Calculated properties

Q: What does r2SCAN+rVV10 give for CuZnTe2 (I-42d)?
A: The bulk modulus K is 58 GPa.

Task: estimate the DFT (r2SCAN) result for Mg₆Ge₂Si (Immm, No. 71).
Answer: density 2.76 g/cm3, decomposition energy ΔEd (compound minus competing phases) 0 meV atom⁻¹ and atomization energy per atom 2.83 eV/atom

Task: estimate the DFT (r2SCAN) result for the (110) facet of sphalerite-type CdSe.
Answer: surface energy per unit area 0.37 J m-2

Q: What does AFQMC on the volume (with the RPA's size correction) give for beta-SiC?
A: The AFQMC bulk modulus is 226.6 GPa, the AFQMC atomic volume is 10.36 A^3/atom and the volume correction ΔV/V from AFQMC is 0.3 %.
As measured, it has a bulk modulus of 221 GPa (zinc-blende (B3, 3C), powder, 300 K, in situ synchrotron XRD) and a volume of 10.35 Å³/atom (diffraction).

Q: What does r2SCAN+rVV10 give for P₂S₃ (C2/m, No. 12)?
A: The enthalpy of formation is -0.03 eV/atom.
In experiments on P2S3 (phase not stated), the formation enthalpy is -19.2 kcal/mol (298 K).

Task: estimate the DFT (r2SCAN) result for LiSrSb (Pnma, No. 62).
Answer: atomic volume 27.5 A^3/atom
When LiSrSb (Pnma) is measured, the volume is 27.29 Å³/atom (diffraction).

Q: What does r2SCAN+rVV10 give for Ho4AlS2 (Cmcm)?
A: The atomic volume is 23.6 A^3/atom.

Task: estimate the r2SCANh result for Ca₂SnO₄ (Pbca, No. 61) (without spin polarization).
Answer: enthalpy of formation -2.69 eV/atom

Task: estimate the optB86b-vdW result for Sn₃Te₄ (R-3m, No. 166).
Answer: enthalpy of formation -0.23 eV/atom

Task: estimate the r2SCAN+D4 result for CF₄ (C2/c, No. 15).
Answer: bulk modulus K 7 GPa

Task: estimate the DFT (r2SCAN) result for LiBC (P6₃/mmc, No. 194).
Answer: shear modulus of elasticity 140 GPa and Young's modulus E 324 GPa

Task: estimate the r2SCAN+rVV10 result for BiSb₃S₆ (P2₁/m, No. 11).
Answer: atomic volume 24.8 A^3/atom

Task: estimate the DFT (r2SCAN) result for CrAlGe (F222, No. 22).
Answer: magnetic moment per atom 0.18 μ_B/atom
In experiments on CrAlGe (TiSi2 type, orthorhombic, Fddd), the saturation moment per atom is 0.138 μB (5 K, Arrott plot).

Task: estimate the DFT (r2SCAN) result for Ca3Au2Ge3 (Cmcm).
Answer: enthalpy of formation -0.76 eV/atom

Task: estimate the DFT (r2SCAN) result for the (100) surface of BaCu4S4 (I4/m).
Answer: surface energy per unit area 0.48 J m-2

Q: What does r2SCAN+U give for Y₃Al₃V₂O₁₂ (Ia-3d, No. 230)?
A: The enthalpy of formation is -3.44 eV/atom.

Q: What does PBEsol+DMFT at 600 K with a fixed double counting, paramagnetic give for VNiAs (Pnma, No. 62)?
A: The calculated paramagnetic-phase band gap from dynamical mean-field theory is 0.0 eV, the DFT+DMFT mass enhancement factor is 1.85, the Sommerfeld parameter γ per f.u. in dynamical mean-field theory (DMFT) is 10.1 mJ/(mol K²), the equal-time local moment from DMFT is 2.162 μB and the DMFT persistent local moment is 0.93 μB.

Q: What does r2SCAN+rVV10 give for ZrOTe (P4/nmm)?
A: The enthalpy of formation is -2.41 eV/atom.

Q: What does DFT (r2SCAN) give for KBePO4 (Pna21)?
A: The shear modulus of elasticity is 40 GPa and the Young's modulus E is 98 GPa.

Task: estimate the r2SCAN+rVV10 result for Ca₂OI₂ (Ibam, No. 72).
Answer: bulk modulus K 20 GPa

Q: What does the relaxation of a second structure type (r2SCAN) give for rock-salt CeSb?
A: The DFT bandgap Eg in the zincblende structure is 0.84 eV.

Task: estimate the PBEsol+DMFT at 600 K with a fixed double counting, paramagnetic result for hexagonal Ni₂Si.
Answer: calculated paramagnetic-phase band gap from dynamical mean-field theory 0.0 eV, DFT+DMFT mass enhancement factor 1.31, Sommerfeld parameter γ per f.u. in dynamical mean-field theory (DMFT) 5.0 mJ/(mol K²), maximum instantaneous local moment along a single axis (DMFT) 0.99 μB and largest screened local moment along one axis from paramagnetic DMFT 0.10 μB
Measurements on Ni2Si (Pnma) find a band gap of 0 eV (metallic, no gap).

Task: estimate the hybrid DFT (HSE06) result for ZnSiAsP (Cc, No. 9).
Answer: calculated band gap 1.79 eV

Task: estimate the DFT (r2SCAN) result for γ-LiFeO₂ (I4₁/amd, No. 141).
Answer: magnetic moment per atom 0.00 μ_B/atom

Q: What does G0W0@r2SCAN give for CdVO3 (Pnma) (start: r²SCAN)?
A: The fundamental gap from single-shot GW on top of r²SCAN is 2.10 eV, the G0W0/r2SCAN lowest spin-allowed direct bandgap is 2.17 eV, the CBM exchange splitting ΔEex (G₀W₀/r²SCAN) is 0.05 eV and the valence band edge spin splitting (G0W0 on r2SCAN) is 2.45 eV.

Q: What does DFT (r2SCAN) give for ScNi5 (P6/mmm)?
A: The largest local moment is 0.52 μB, the saturation magnetization is 0.30 T, the absolute value of the spin polarization at EF is 51 % and the E(lowest non-FM order) − E(FM) is 24 meV per magnetic atom.

Task: estimate the DFT (r2SCAN) result for the (001) facet of Ruddlesden-Popper Sr₃Fe₂O₆.
Answer: surface energy per unit area 0.74 J m-2

Q: What does DFT (r2SCAN) give for Ca₂Ni₅Cu₁₂ (R-3m, No. 166)?
A: The enthalpy of formation is -0.06 eV/atom.

Q: What does r2SCAN+DMFT at 600 K with a fixed double counting give for NdFe₄Al₈ (I4/mmm, No. 139) (remark: 4f levels left out)?
A: The share of the density of states projected onto magnetic ions at the poorer gap edge in dynamical mean-field theory (0 if there is no gap or a wide band sets it) is 0.00 %.

Q: What does DFT (r2SCAN) give for GeV₄Se₄S₄ (F-43m, No. 216)?
A: The E(lowest non-altermagnetic order) − E(lowest altermagnetic order) is -9.4 meV per magnetic atom.

Q: What does DFT (PBEsol) give for Zr₃Fe (Cmcm, No. 63)?
A: The shear modulus of elasticity is 38 GPa and the Young's modulus E is 102 GPa.

Task: estimate the r2SCAN+rVV10 result for Ba₂HOI (P3m1, No. 156).
Answer: shear modulus of elasticity 17 GPa and Young's modulus E 44 GPa